DFT results

Nb2YLaO8 (I-4, no. 82) by PBEsol -> average electronic part of the relative permittivity 4.830, long-wavelength index of refraction (isotropic average) 2.198, optical anisotropy Δn (ne − no) -0.059
Sb2GeO5 (Cmc2_1, no. 36) by r2SCAN+D3(BJ) -> average electronic part of the relative permittivity 4.562, long-wavelength index of refraction (isotropic average) 2.136
Cd3Ca2SrSe6 (C2, no. 5) by PBEsol -> average electronic part of the relative permittivity 8.128, long-wavelength index of refraction (isotropic average) 2.851
Ga2CdTe4 (P-42m, no. 111) by r²SCAN (remark: doubtful) -> average electronic part of the relative permittivity 8.672, long-wavelength index of refraction (isotropic average) 2.945 [measured: Ga2CdTe4 (I-4): refractive index = 3 (spectroscopic ellipsometry)]
ZrTi2GeO8 (Pmmm) by PBEsol (remark: doubtful) -> average electronic part of the relative permittivity 6.372, long-wavelength index of refraction (isotropic average) 2.524
o-HfO2 (Pca2_1, no. 29) by PBEsol -> average electronic part of the relative permittivity 5.131, long-wavelength index of refraction (isotropic average) 2.265 [measured: HfO2 (phase not stated): electronic permittivity = 4 (refractive index squared), refractive index = 1.95 (infrared)]
KMgAuSe2 (P2/c) by r2SCAN+D3(BJ) -> average electronic part of the relative permittivity 4.768, long-wavelength index of refraction (isotropic average) 2.184
CaSr2BaSe3S (Pm, no. 6) by SG4 -> average electronic part of the relative permittivity 5.408, long-wavelength index of refraction (isotropic average) 2.325
Na2AgI3 (Immm) by r²SCAN -> average electronic part of the relative permittivity 3.984, long-wavelength index of refraction (isotropic average) 1.996
CdZnSr2C4N8 (Amm2, no. 38) by r²SCAN -> average electronic part of the relative permittivity 3.340, long-wavelength index of refraction (isotropic average) 1.827
Sr2LiNa3O4 (Cm, no. 8), +2% (100) biaxial strain, out-of-plane dimension fixed by r2SCAN+D3(BJ)-ATM -> average electronic part of the relative permittivity 3.119, long-wavelength index of refraction (isotropic average) 1.766
Pb3BaS4 (Cmmm, no. 65) by PBEsol (remark: doubtful) -> average electronic part of the relative permittivity 12.05, long-wavelength index of refraction (isotropic average) 3.471
CaAlSiO4F (C2/c) by PBEsol -> average electronic part of the relative permittivity 2.967, long-wavelength index of refraction (isotropic average) 1.723
Fr3At2IBr3Cl3 (Cm) by r2SCAN+D3(BJ)-ATM -> average electronic part of the relative permittivity 3.417, long-wavelength index of refraction (isotropic average) 1.849
Cu2CaSe2 (P-3m1, no. 164) by PBEsol (remark: doubtful) -> average electronic part of the relative permittivity 10.28, long-wavelength index of refraction (isotropic average) 3.206
CdHg3H4Br4 (P1) by r²SCAN -> average electronic part of the relative permittivity 3.498, long-wavelength index of refraction (isotropic average) 1.870
InSbO3 (Pna2_1, no. 33) by r2SCAN+D4 -> average electronic part of the relative permittivity 4.008, long-wavelength index of refraction (isotropic average) 2.002
Al4GaInP2As4 (Cm, no. 8), biaxial ε∥ = +2%, (100) plane by PBEsol (remark: doubtful) -> average electronic part of the relative permittivity 10.41, long-wavelength index of refraction (isotropic average) 3.227
SnCs2BrI3 (Immm, no. 71) by HLE16 (remark: doubtful) -> average electronic part of the relative permittivity 3.861, long-wavelength index of refraction (isotropic average) 1.965
Ag3K3Sb2 (R-3m, no. 166) by r²SCAN -> average electronic part of the relative permittivity 7.769, long-wavelength index of refraction (isotropic average) 2.787
HgNa2Cs2Sb2 (R-3m, no. 166) by r2SCAN+D3(BJ) (remark: doubtful) -> average electronic part of the relative permittivity 5.411, long-wavelength index of refraction (isotropic average) 2.326
Ra2NaO6I (Fm-3m, no. 225) by LDA -> average electronic part of the relative permittivity 3.660, long-wavelength index of refraction (isotropic average) 1.913, optical anisotropy Δn (ne − no) 0.000
Cd5SrSe6 (C2/m, no. 12) by r²SCAN (remark: doubtful) -> average electronic part of the relative permittivity 8.705, long-wavelength index of refraction (isotropic average) 2.950
PbSr3S4 (Pm-3m, no. 221) by PBEsol -> average electronic part of the relative permittivity 7.748, long-wavelength index of refraction (isotropic average) 2.784, optical anisotropy Δn (ne − no) 0.000
Zn3Cd4Te7 (R3m, no. 160) by PBEsol (remark: doubtful) -> average electronic part of the relative permittivity 9.180, directionally averaged lattice thermal conductivity κL at 300 K 3.767 W/m-K, lattice thermal conductivity κ⊥ (normal to c) at 300 K 3.978 W/m-K, c-axis phonon thermal conductivity κph at T = 300 K 3.345 W/m-K, isotropic average of the lattice thermal conductivity tensor at 300 K in the absence of isotopic disorder 3.834 W/m-K, long-wavelength index of refraction (isotropic average) 3.030
Ga2O3 (Pnma, no. 62) by PBEsol -> average electronic part of the relative permittivity 3.838, long-wavelength index of refraction (isotropic average) 1.959 [measured: Ga2O3 (C2/m): electronic permittivity = 3.61; Ga2O3 (β, C2/m): refractive index = 1.95 (at 589 nm)]
YAcNa2Te2S2 (P2/m, no. 10) by r²SCAN -> average electronic part of the relative permittivity 5.251, long-wavelength index of refraction (isotropic average) 2.292
LaHTe2 (P21/m) by PBEsol (remark: doubtful) -> average electronic part of the relative permittivity 8.691, long-wavelength index of refraction (isotropic average) 2.948
Cs2SI2Cl2Br2 (Fmmm, no. 69) by PBEsol (remark: doubtful) -> average electronic part of the relative permittivity 10.36, long-wavelength index of refraction (isotropic average) 3.218
MoN2 (P-6m2, no. 187) by PBEsol -> average electronic part of the relative permittivity 15.15, long-wavelength index of refraction (isotropic average) 3.893
HfGaInMgO6 (R3, no. 146) by r²SCAN -> average electronic part of the relative permittivity 4.021, long-wavelength index of refraction (isotropic average) 2.005, optical anisotropy Δn (ne − no) -0.047
Al2PTaO8 (Cmmm, no. 65) by LDA (remark: doubtful) -> average electronic part of the relative permittivity 4.382, long-wavelength index of refraction (isotropic average) 2.093